Simulation summary

Crystal & Symmetry & Method & Average volume per atom [Å3/atom] & experimental value \\
\hline
CsLu2Cu3Se5 & Cmcm & DFT-r2SCAN & 23.1 & volume = 23.17 Å³/atom (diffraction) \\